Calculated properties

compound, method, remark, volume [Å³ per atom], experiment
delafossite cuprous chromite, DFT (r2SCAN), not the ground state, 11.0, volume 10.91 Å³/atom (diffraction)